{"compound": "SnGe", "space_group": "F-43m", "method": "GGA-PBE", "remark": "without LO-TO splitting", "highest-frequency Γ mode without LO–TO splitting [cm⁻¹]": 220}
{"compound": "HfZrSSe3", "space_group": "P3m1", "system": "+1.5% biaxial strain in the (0001) plane", "method": "PET-OMAD-S+D3(BJ) (machine-learned potential)", "remark": "without LO-TO splitting", "highest-frequency Γ mode without LO–TO splitting [cm⁻¹]": 317}
{"compound": "platinum dialuminide", "space_group": "I4/mmm, No. 139", "system": "biaxially strained by -3% in the (001) plane", "method": "EAM (force field)", "remark": "doubtful: it relaxed to a cell whose proportions differ from the given one's by over 8%; without LO-TO splitting", "highest-frequency Γ mode without LO–TO splitting [cm⁻¹]": 280}
{"compound": "ordered Ta0.5Nb0.5NiAl2", "space_group": "Cm, No. 8", "method": "PET-OMat-S (machine-learned potential)", "remark": "without LO-TO splitting", "highest-frequency Γ mode without LO–TO splitting [cm⁻¹]": 369}
{"compound": "L12 Co3Pd", "method": "EAM (force field)", "remark": "without LO-TO splitting", "highest-frequency Γ mode without LO–TO splitting [cm⁻¹]": 277}
{"compound": "ZnTe", "space_group": "P63mc", "method": "GGA-PBEsol", "remark": "without LO-TO splitting", "highest-frequency Γ mode without LO–TO splitting [cm⁻¹]": 196, "observed": "ZnTe (F-43m): highest zone-centre phonon = 176.8 cm⁻¹ (inelastic neutron scattering at room temperature)"}
{"compound": "GeIn2O7Si", "space_group": "Cm, No. 8", "method": "MACE-MPA-0 (machine-learned potential)", "remark": "without LO-TO splitting", "highest-frequency Γ mode without LO–TO splitting [cm⁻¹]": 1009}
{"compound": "ordered Si0.5Ge0.25Sn0.25", "space_group": "P-4m2, No. 115", "system": "biaxially strained by -2.4% in the (001) plane", "method": "LDA", "remark": "without LO-TO splitting", "highest-frequency Γ mode without LO–TO splitting [cm⁻¹]": 389}
{"compound": "zirconium disulphide", "system": "nanosheet, biaxial in-plane strain ε = +2%", "method": "GFN1-xTB (tight binding)", "remark": "without LO-TO splitting", "highest-frequency Γ mode without LO–TO splitting [cm⁻¹]": 267}
{"compound": "wurtzite magnesium monoxide", "space_group": "P6_3mc, No. 186", "method": "PBEsol+U", "remark": "without LO-TO splitting", "highest-frequency Γ mode without LO–TO splitting [cm⁻¹]": 526, "observed": "MgO (rocksalt, Fm-3m): highest zone-centre phonon = 396 cm⁻¹ (single crystal, 300 K, infrared spectroscopic ellipsometry)"}
{"compound": "löllingite (iron diarsenide)", "method": "PET-OMat-S (machine-learned potential)", "remark": "without LO-TO splitting", "highest-frequency Γ mode without LO–TO splitting [cm⁻¹]": 310}
{"compound": "InO3Sc", "space_group": "P6_3/mmc, No. 194", "method": "GGA-PBEsol", "remark": "without LO-TO splitting", "highest-frequency Γ mode without LO–TO splitting [cm⁻¹]": 640}
{"compound": "altaite (lead monotelluride)", "system": "+2.4% strain along the [001] axis, no transverse cell relaxation", "method": "GGA-PBE", "remark": "without LO-TO splitting", "highest-frequency Γ mode without LO–TO splitting [cm⁻¹]": 37, "observed": "unstrained PbTe (rocksalt, Fm-3m): highest zone-centre phonon = 31.46 cm⁻¹ (296 K, inelastic neutron scattering)"}
{"compound": "CGe3Si2", "space_group": "P3m1, No. 156", "method": "PET-OMat-S (machine-learned potential)", "remark": "without LO-TO splitting", "highest-frequency Γ mode without LO–TO splitting [cm⁻¹]": 722}
{"compound": "WO3", "space_group": "P4/nmm", "method": "rev-vdW-DF2", "remark": "without LO-TO splitting", "highest-frequency Γ mode without LO–TO splitting [cm⁻¹]": 1026}
{"compound": "MgO3Zn2", "space_group": "P3m1, No. 156", "system": "biaxially strained by -0.75% in the (0001) plane", "method": "GGA-PBE", "remark": "without LO-TO splitting", "highest-frequency Γ mode without LO–TO splitting [cm⁻¹]": 572}